How well do first-principles methods describe SrAlF5 (P21/c)?

Volume. Calculations give 12.64 Å³/atom with r²SCAN and 12.44 Å³/atom with r²SCAN+rVV10. Experiment gives 12.76 Å³/atom (295 K, diffraction).